Calculated properties

Q: What does Stillinger-Weber (force field) give for CdSe (space group P3₁21) (remark: doubtful)?
A: The volume is 26.7 Å³ per atom.
Experimentally, CdSe (P63mc) has a volume of 28.05 Å³/atom (diffraction).

Task: estimate the r2SCAN result for CoMn₅ (space group P-62m).
Answer: lattice constant a 4.264 Å, lattice constant c 3.921 Å, density 8.972 g/cm³ and mean distance to the nearest neighbour 2.420 Å

Task: estimate the HSE06 result for TiTaFeCo (space group F-43m) (remark: doubtful).
Answer: density of states within about 0.2 eV of the Fermi level 0.297 states/eV per atom, spin polarisation near the Fermi level 53.87 % and largest spin moment on one atom 1.870 μB

Q: What does MACE-MPA-0 (machine-learned potential) give for HfGd₂N₂S₂ (space group I4/mmm)?
A: The bulk modulus is 135 GPa.

Task: estimate the r2SCAN result for Cd3Hg2ZnTe6 (space group Cm) (+1.5% biaxial strain in the (001) plane).
Answer: volume 34.8 Å³ per atom

Task: estimate the MACE-MPA-0 (machine-learned potential) result for Sn₂Rh (space group Fddd).
Answer: energy of formation -0.37 eV per atom

Task: estimate the r2SCAN result for Pd₆TiSc (space group P4/mmm) (+1% (001) biaxial strain) (remark: doubtful).
Answer: density of states within about 0.2 eV of the Fermi level 0.462 states/eV per atom

Task: estimate the r2SCAN result for Cu₅NiRh₄ (space group P3m1) (+1% (0001) biaxial strain).
Answer: volume 12.7 Å³ per atom

Task: estimate the PBEsol result for In₃NAs₂ (space group P3m1) (P = 1 GPa).
Answer: density of states within about 0.4 eV of the Fermi level 0.133 states/eV per atom

Task: estimate the HSE06 result for SnAlCuSe₄ (space group Imma).
Answer: calculated band gap 0.72 eV
Experimentally, SnAlCuSe4 (tetragonal) has a band gap of 1.9 eV.

Q: What does LDA give for Ba4MnCuSi6 (space group Fmm2) (remark: not the ground state; doubtful: it includes the strain energy of another functional's geometry)?
A: The energy of formation is -0.34 eV per atom.

Task: estimate the LDA result for ordered Ta₀.₆₂₅Nb₀.₃₇₅ (space group P4/mmm).
Answer: density of states within about 0.2 eV of the Fermi level 1.477 states/eV per atom

Q: What does WC give for Zn₇CaO₁₂ (space group Im-3)?
A: The density of states within about 0.4 eV of the Fermi level is 0.783 states/eV per atom.

Task: estimate the PET-OMat-S (machine-learned potential) result for V2AlN (space group P63/mmc).
Answer: bulk modulus 163 GPa

Q: What does PET-OMat-S (machine-learned potential) give for Zn₅NiTi₂ (space group I4/mmm) (+0.5% (110) biaxial strain)?
A: The volume is 14.4 Å³ per atom.

Task: estimate the PBEsol result for OsGaO4 (space group P21/c) (+1% biaxial strain in the (100) plane, other dimensions held).
Answer: density of states within about 0.4 eV of the Fermi level 0.567 states/eV per atom, energy relative to the unstrained cell 3.130 meV/atom and mean in-plane stress, positive in tension 5.116 GPa